Calculated properties

[SCAN+rVV10] Sr₂SnPbSi (Pm), under biaxial strain of -1.2% in the (010) plane: DOS within ~0.2 eV of EF = 0.344 states/eV per atom
[DFT (r2SCAN)] AuGeTaO₅ (C2/c) (remark: without LO-TO splitting): ω_max(Γ) = 928 1/cm
[hybrid DFT (HSE06)] InAl₄Sb₅ (I4̄m2): bulk elastic modulus = 54 GPa
[DFT (LDA)] CsNaSe (P4/nmm), cell parameters taken from RbNaSe: theoretical Eg^dir = 2.426 eV
[SevenNet-l3i5 (machine-learned potential)] Cd₂HgZnTe₃S (Pmm2): average volume per atom = 31.9 Å^3/atom
[PET-MAD-S 1.6 (machine-learned potential)] Ti₂Ru₃P₂ (R3m): average volume per atom = 14.2 Å^3/atom
[DFT (LDA)] Y₂AlN₃ (Immm), under biaxial strain of +2.4% in the (010) plane, other dimensions fixed: strain energy Es = 20.48 meV/atom, average in-plane stress (tensile positive) = 10.15 GPa
[DFT (PBEsol)] LiIO3 (P63), -0.8% biaxial strain in the (0001) plane: average volume per atom = 12.6 Å^3/atom; vs lab value: unstrained LiIO3 (P63): volume = 13.44 Å³/atom (diffraction)
[DFT (PBEsol)] RuPdNi₂Si₈ (P4/mmm): Voigt–Reuss–Hill shear modulus = 44.14 GPa, E_Hill = 121.6 GPa, elastic tensor component C11 = 194.1 GPa, elastic tensor component C12 = 144.8 GPa, elastic tensor component C13 = 151.2 GPa, elastic tensor component C33 = 208.6 GPa
[DFT (PBEsol)] Ba2LaTaO6 (C2/m): static relative permittivity = 40.1; vs lab value: Ba(La0.5Ta0.5)O3 (alloy): static permittivity = 37 (ceramic, microwave)
[DFT (r2SCAN)] MgScNiCu (F4̄3m): formation enthalpy = -0.25 eV/atom
[rVV10] W₂Te₃Se (Cm) (remark: doubtful): mh* (harmonic average over directions) = 1.239 m0
[optPBE-vdW] InSn (P4/mmm), uniaxially strained by -2% along [100] (remark: doubtful: the k-mesh, or the interpolation on it, may be too coarse): lowest optical phonon frequency at Γ (imaginary shown as negative) = 24.93 1/cm
[hybrid DFT (HSE06)] Nb₂Mo₃ (R3̄m), at 6 GPa (remark: without LO-TO splitting): ω_max(Γ) = 265 1/cm
[PET-MAD-S 1.6 (machine-learned potential)] La₂AgAu (R3m) (remark: without LO-TO splitting): ω_max(Γ) = 117 1/cm
[rVV10] ZrSe₃ (P2₁/m) (remark: without LO-TO splitting): ω_max(Γ) = 273 1/cm; vs lab value: highest zone-centre phonon = 300 cm⁻¹ (monoclinic quasi-1D ZrSe3, Raman scattering)
[PET-OMat-S+D3(BJ) (machine-learned potential)] Ga₂Sb₂Te₅Se (Cm): lowest optical phonon frequency at Γ (imaginary shown as negative) = 13.97 1/cm
[HSE06+BSE] RbBrF₂ (P6₃/mmc), under biaxial strain of -2% in the (0001) plane: ground-state direct-exciton binding energy = 3.582 eV, lowest bright exciton energy = 3.323 eV
[hybrid DFT (HSE06)] orthorhombic SrCuO₂: formation enthalpy = -1.59 eV/atom
[hybrid DFT (HSE06)] Cs₂OsO₂Cl₄ (C2/m): theoretical Eg^dir = 3.436 eV
[DFT (PBEsol)] HfSi2C3 (Pmm2) (remark: doubtful: the gap is so narrow that the bands may be inverted): electron effective mass = 0.38 m0
[DFT (r2SCAN)] TaNO (C2/m), under biaxial strain of -2.4% in the (100) plane: lowest optical phonon frequency at Γ (imaginary shown as negative) = 76.48 1/cm, direction-averaged optical dielectric constant = 6.687, orientationally averaged refractive index in the long-wavelength limit = 2.586
[DFT (LDA)] V₂WTa₂ (R3̄m): DOS within ~0.2 eV of EF = 1.310 states/eV per atom
[hybrid DFT (HSE06)] RbLaO₂ (R3̄m): theoretical energy band gap = 4.84 eV